First-principles data

CrRh4 (space group I4/m)
functional: r²SCAN+rVV10
remark: doubtful: it includes the strain energy of another functional's geometry
formation energy: -0.1 eV/atom

triclinic Hg<sub>3</sub>Sb<sub>2</sub>Br<sub>2</sub> (space group #2)
functional: rVV10
formation energy: -0.3 eV/atom

trigonal Ge<sub>3</sub>S<sub>4</sub>Se<sub>2</sub> (space group #156)
functional: r²SCAN+D3(BJ)
formation energy: -0.3 eV/atom

Zn2Y (space group Fd-3m)
functional: r2SCAN
formation energy: -0.4 eV/atom
observed: Zn2Y (Imma): formation enthalpy -143.8 kJ/mol (powder, 298 K, zinc vapour pressure by dew point)

TaPd2 (space group Cmcm)
functional: r2SCAN
remark: doubtful
formation energy: -0.5 eV/atom

monoclinic Mg<sub>2</sub>CdN<sub>2</sub> (space group #12)
functional: r2SCAN
formation energy: -0.4 eV/atom

CdIn2GeAs4 (space group I-42m)
functional: PET-OMAD-S (machine-learned potential)
formation energy: -0.1 eV/atom

KZn₂BS₃Cl₂ (space group R32)
functional: r2SCAN
formation energy: -1.1 eV/atom

orthorhombic Ti<sub>3</sub>N<sub>2</sub>O<sub>3</sub> (space group #63)
functional: PBEsol
formation energy: -2.4 eV/atom

rhombohedral Sn<sub>5</sub>S<sub>2</sub>Se<sub>2</sub>Te (space group #160)
functional: LAK
remark: doubtful: it includes the strain energy of another functional's geometry
formation energy: -0.3 eV/atom

orthorhombic MgGaAsO (space group #29)
functional: r2SCAN
formation energy: -1.4 eV/atom

rhombohedral YAl<sub>2</sub>Ga<sub>2</sub>N<sub>5</sub> (space group #160)
functional: r2SCAN
formation energy: -1.1 eV/atom

trigonal PbH<sub>2</sub>CdO<sub>2</sub>Cl<sub>2</sub> (space group #156)
functional: MACE-MPA-0 (machine-learned potential)
formation energy: -1.2 eV/atom

rhombohedral CdIn<sub>4</sub>P<sub>4</sub>Se (space group #160)
functional: optB86b-vdW
formation energy: -0.3 eV/atom

TaRuRh2 (space group P4/mmm)
functional: BEEF-vdW
formation energy: -0.5 eV/atom

rhombohedral La<sub>6</sub>CoO<sub>12</sub> (space group #148)
functional: HSE06
formation energy: -2.8 eV/atom